First-principles data

formula	symmetry	system	theory	remark	calculated minimum direct band gap [eV]	observed
Ta$_2$O$_5$ (tantalum pentoxide)	Cmmm	uniaxially strained by +4.5% along [001], zero transverse strain	DFT-LDA	-	2.248	unstrained Ta2O5 (Amm2): band gap 4.0 eV (powder, diffuse reflectance)
Li$_8$SiGeO$_8$	Amm2	-0.5% strain applied along the [010] axis	GGA-PBEsol	-	4.413	-
ZrGeO$_4$ (zirconium germanate)	Cmmm	-	HSE06 hybrid DFT	-	3.117	-
clausthalite (lead selenide)	-	+1.6% (110) biaxial strain	GW (G₀W₀@PBE)	-	0.646	unstrained PbSe (rocksalt, Fm-3m): smallest direct gap 0.29 eV (300 K, direct)
PbSnSTe	Pmm2	+3% biaxial strain in (001), no Poisson relaxation	DFT-LDA	doubtful: the gap is so narrow that the bands may be crossed or inverted	0.068	-
Zr$_2$SnSiO$_8$	Pmmm	-	PBE0@PBE	-	4.296	-
AgInSSe	Cc	at the lattice parameters of AgGaSSe	PBEsol0	-	2.121	-
MgZn3Te4	Amm2	+1.5% biaxial strain in the (001) plane	r2SCAN meta-GGA	-	1.677	unstrained MgZn3Te4 (alloy, F-43m): band gap 2.4 eV (UV-vis-NIR transmittance)